First-principles data

Crystal; Space group; System; Theory; Computed lowest direct bandgap [eV]; experiment
Ba3P2O2Se6; P-3m1, No. 164; (0001) plane strained biaxially by +1.5%; HSE06; 2.000; -
ZnHg2CdTe4; R3m, No. 160; -; CAM-B3LYP+SOC; 2.365; -
Zn3S2Se; Cmc21; -; evGW0@r2SCAN; 3.613; -
AlB3P4; Cm, No. 8; (010) plane strained biaxially by +1.6%; M06-SX; 1.462; -
AlInN2; P3m1, No. 156; -; evGW0@r2SCAN; 2.157; Al0.5In0.5N (alloy, wurtzite, P63mc): optical gap 2.56 eV (film, sputtered on sapphire, degenerate n-type 10^20-10^21 cm-3, Burstein-Moss shifted)
Cu2SrO2; I4_1/amd, No. 141; (001) plane strained biaxially by +1%; AM05; 1.812; unstrained Cu2SrO2 (I41/amd): band gap 3.3 eV
K2NaOI; P4/mmm; -; HSE06; 2.510; -
magnesium nitride; R-3c, No. 167; under 16 GPa pressure; HSE06; 3.013; Mg3N2 (anti-bixbyite, Ia-3) at ambient pressure: band gap 2.8 eV